Computed values

| crystal | space group | system | functional | remark | theoretical minimum direct band gap [eV] | experiment |
|---|---|---|---|---|---|---|
| HgBe3S2Se2 | Pmm2 | +1% biaxial strain parallel to (010) | PBEsol | - | 1.538 | - |
| cubic BaTiO3 | - | +2.4% (001) biaxial strain, out-of-plane dimension fixed | GW (G0W0@PBE) | - | 2.953 | unstrained BaTiO3 (Pm-3m): band gap 3.41 eV (thermal gap from high-temperature equilibrium conductivity (above 600 C), conductivity minimum vs PO2) |
| K2SbNbO6 | Pm | [100]–[010] shear strain: +4.5% | PBE0@PBE | - | 3.961 | - |
| LiAgGeO3 | Pmm2 | under uniaxial strain of -0.5% in the [001] direction | HSE06@PBE | - | 2.548 | - |
| Na2Cd3Te4 | P-43m | - | WC | - | 0.881 | - |
| ordered Ga0.5Al0.5P0.875As0.125 | P3m1 | under uniaxial strain of -1% in the [0001] direction | PBE0@PBE | - | 2.679 | - |
| Mg2ScTaO6 | Pmm2 | - | HSE06 | - | 4.218 | - |
| ordered PbHf0.5Ti0.5O3 | Imm2 | - | PBEsol | - | 2.732 | - |
| ordered Mg0.5Hg0.5S | P-4m2 | - | r2SCAN | - | 1.437 | - |
| In2GaAlAs4 | Pmm2 | - | r2SCAN | - | 0.456 | - |
| rock-salt NaBr | Fm-3m | at 4.5 GPa | HSE06@PBE | - | 5.842 | NaBr (NaCl structure, Fm-3m) at ambient pressure: band gap 7.5 eV (approximate value) |
| ordered LiTa0.5Nb0.5O3 | R3 | [11-20]–[0001] shear strain: +2.25% | HSE06@PBE | - | 5.468 | - |
| SrPbHf2O6 | Pmm2 | on the lattice of BaPbHf2O6 | PBE | - | 3.389 | - |
| hexagonal diamond Si | P63/mmc | +0.5% biaxial strain in the (10-10) plane | LAK | - | 1.724 | unstrained Si (phase not stated): smallest direct gap 3.4 eV (4.2 K, at the Γ point) |
| cubic BP | - | - | HSE06@PBE | - | 4.324 | BP (F-43m): smallest direct gap 4.25 eV (film, photo- and electroreflectance) |
| Ti2N2S | Cmc21 | at a pressure of 4 GPa | PBEsol | - | 1.782 | - |
| Bi5SbSe4Te5 | Cm | +2.4% (001) biaxial strain, out-of-plane dimension fixed | PBE+D3 | - | 0.174 | - |
| ordered GaTe0.5Se0.375S0.125 | P3m1 | - | HSE06@PBE | - | 0.773 | - |
| Zn2HfSnO6 | R3 | +1.6% biaxial strain parallel to (11-20) | PBE0@PBE | - | 5.143 | - |
| SrMg2N2 | P4mm | - | TPSS | - | 1.500 | - |
| ZrI4 | P-43m | - | GW (G0W0@PBE) | - | 4.450 | - |
| HfZrO4 | P21/m | - | GLLB-SC | - | 7.571 | - |
| SnS2 | I-42d | -3% biaxial strain in the (100) plane | HSE06@PBE | - | 2.524 | unstrained SnS2 (CdI2 type, P-3m1): smallest direct gap 2.88 eV (single crystal, forbidden direct transitions, optical absorption) |
| ordered Ga0.25Sc0.75N | P-43m | in the unit cell of GaY3N4 | HSE06 | - | 2.556 | - |
| Al5PAs4 | Cm | - | PBEsol | - | 1.804 | - |
| CaMg2Bi2 | P-3m1 | -1.5% uniaxial strain along [0001] | HSE06@PBE | - | 1.081 | - |
| Li2GeTeO6 | R3 | - | GW (G0W0@PBE) | - | 3.518 | band gap 4.65 eV (powder, diffuse reflectance) |
| Sr2Ti2O3Se3 | Cmmm | at 6 GPa | HSE06 | doubtful: the step to a band edge, which was taken from another method's bands, may not hold here | 0.916 | - |
| Ca2NF | P-3m1 | - | PBEsol | - | 1.621 | - |
| LiGeNbO5 | Pnma | - | HSE06@PBE | - | 5.728 | - |
| ordered Zn0.5Hg0.5S | P-4m2 | under uniaxial strain of -0.75% in the [100] direction | PBE | - | 0.572 | - |
| GaN | - | - | HSE06@PBE | - | 2.918 | band gap 3.5 eV (2H, 2 K, gap at Gamma) |